Simulation summary

formula & space group & system & method & remark & result & lab value \\
\hline
KF2 & R-3m & - & GGA-PBEsol & - & calculated electronic band gap 1.72 eV & - \\
Cd2 Mg1 S2 Se1 & P1 & - & GGA-PBEsol & doubtful: it relaxed to a cell whose proportions differ from the given one's by over 8%; without LO-TO splitting & highest optical phonon frequency at Γ 289 cm⁻¹ & - \\
SrBrI & C2/m & - & HSE06 & - & calculated electronic band gap 4.98 eV & SrBrI (Pnma): optical gap = 5.7 eV (78 K) \\
Cs1 Li1 S1 & P-6m2 & - & HSE06 & - & calculated electronic band gap 3.27 eV & - \\
Au1 Sb1 Sr1 & P-6m2 & +1.6% uniaxial strain along [11-20] & r²SCAN & - & frequency of the lowest Γ-point optical mode (negative values denote imaginary frequencies) 34.22 cm⁻¹ & - \\
ordered Zn0.75Cd0.25Se & Amm2 & - & PBEsol+D3 & - & calculated direct gap E_g,dir 1.171 eV & Zn0.75Cd0.25Se (alloy, F-43m): band gap = 2.46 eV (film, 15 K, photoluminescence) \\
wurtzite cadmium telluride & P6_3mc & - & LDA & - & calculated direct gap E_g,dir 0.619 eV & CdTe (P63mc): band gap = 1.47 eV (film, UV-Vis absorption) \\
Ag1 Ba1 S2 Sc1 Te1 & Cmcm & - & r²SCAN & doubtful & mean electronic dielectric constant ε_∞ 7.224; zero-frequency electronic refractive index (directional average) 2.688 & - \\
Cd2Zn2Se3Te & C2 & - & HSE06 & - & formation energy -0.75 eV/atom & - \\
Ca2 N2 S1 & C2/c & +1.6% uniaxial strain along [010], other dimensions held & HSE06 & doubtful & calculated direct gap E_g,dir 0.513 eV & - \\
Gd2Co2Si5Ge & Amm2 & - & r²SCAN & - & calculated electronic band gap 0.00 eV & - \\
As2 Cd1 Mg1 P2 Sr4 & Pm & - & SevenNet-l3i5 (machine-learned potential) & - & shear modulus (VRH average) 15.20 GPa; Young's modulus (Voigt–Reuss–Hill average) 40.19 GPa; Voigt-Reuss-Hill Poisson ratio ν_VRH 0.322; polycrystalline longitudinal sound velocity 3.788 km s⁻¹; shear sound speed (polycrystalline) 1.939 km s⁻¹; Θ_D (elastic) 211.2 K & - \\